When Sn2VTiS8 in P-3m1 (-3.6% (0001) biaxial strain) is calculated with HLE17, the density of states within about 0.4 eV of the Fermi level is 0.245 states/eV per atom, the spin polarisation near the Fermi level is 62.59 % and the largest spin moment on one atom is 1.791 μB.

When In3Al3P5Sb in P3m1 is calculated with DFT-LDA, the density of states within about 0.4 eV of the Fermi level is 0.099 states/eV per atom.

When NiNb7 in R-3m is calculated with optPBE-vdW, the density of states within about 0.4 eV of the Fermi level is 1.007 states/eV per atom.

We ran r²SCAN on NbHf3O8 in Cmmm (-1% [001] uniaxial strain) (remark: doubtful: a missing or small moment may come from starting with too little spin, or none) and found that its density of states within about 0.4 eV of the Fermi level is 0.410 states/eV per atom.

We ran GGA-PBEsol on Ta2TiHfSi8 in P2 (shear strain of +6.75% between the [001] and [010] directions) and found that its density of states within about 0.4 eV of the Fermi level is 0.274 states/eV per atom, its energy relative to the unstrained cell is 20.44 meV/atom and its shear stress is 6.666 GPa.

When CuCo2Al3 in I4/mmm (+4.5% shear strain between [100] and [001]) is calculated with rev-vdW-DF2, the density of states within about 0.4 eV of the Fermi level is 0.504 states/eV per atom.

When Sn7Pd2Y3 in R-3m is calculated with r²SCAN, the density of states within about 0.4 eV of the Fermi level is 0.553 states/eV per atom.

We ran r²SCAN on MoTaO5 in P4/nmm and found that its density of states within about 0.4 eV of the Fermi level is 0.373 states/eV per atom.

We ran OFR2 on FeNi7B4 in Cmm2 (+3% shear strain between [001] and [010]) and found that its density of states within about 0.4 eV of the Fermi level is 0.680 states/eV per atom, its spin polarisation near the Fermi level is -12.86 % and its largest spin moment on one atom is 1.942 μB.

We ran r2SCAN+rVV10 on ordered Mo0.5W0.5Si2 in P4/nmm (+2% biaxial strain in (001), no Poisson relaxation) and found that its density of states within about 0.4 eV of the Fermi level is 0.097 states/eV per atom.

When Al8Rh5Ir in P2/m (+1.5% (001) biaxial strain) is calculated with OFR2, the density of states within about 0.4 eV of the Fermi level is 0.430 states/eV per atom.

We ran HSEsol+SOC on Ti3TaC3 in Cmcm (-1.6% biaxial strain in the (010) plane) and found that its density of states within about 0.4 eV of the Fermi level is 0.271 states/eV per atom.

We ran r2SCAN+rVV10 on PtCo2Ni9 in P4/mmm (at 4 GPa) and found that its density of states within about 0.4 eV of the Fermi level is 1.084 states/eV per atom, its spin polarisation near the Fermi level is -71.96 % and its largest spin moment on one atom is 2.022 μB.

We ran HSE12s on Cu15Pt in P-6m2 and found that its density of states within about 0.4 eV of the Fermi level is 0.250 states/eV per atom.

We ran r²SCAN on Ni7PtCoFe3 in Pmmm (+1% biaxial strain in (001), no Poisson relaxation) and found that its density of states within about 0.4 eV of the Fermi level is 0.569 states/eV per atom, its spin polarisation near the Fermi level is -50.60 % and its largest spin moment on one atom is 3.164 μB.

When V2ZnO4 in I41/amd (+3% (100) biaxial strain) is calculated with r²SCAN, the density of states within about 0.4 eV of the Fermi level is 0.418 states/eV per atom and the largest spin moment on one atom is 1.776 μB. Experimentally, unstrained V2ZnO4 (I41/amd) has an ordered moment of 0.65 μB (for V, 1.8 K, neutron powder diffraction).